Calculated properties

formula	symmetry	system	lab value	method	result
CsAgCoF5	No. 15	transition: Néel	-	r2SCAN fit to orders	mean-field Néel temperature by the fit to orders 187 K; Curie-Weiss temperature by the fit to orders -189 K; magnon bandwidth by the fit to orders 24 meV; magnon speed by the fit to orders 13.7 km/s
copper dinitrate (Cu(NO3)2)	No. 15	-	Cu(NO3)2 (Pmn21): volume = 12.92 Å³/atom (diffraction)	GGA-PBEsol	volume 16.5 Å³ per atom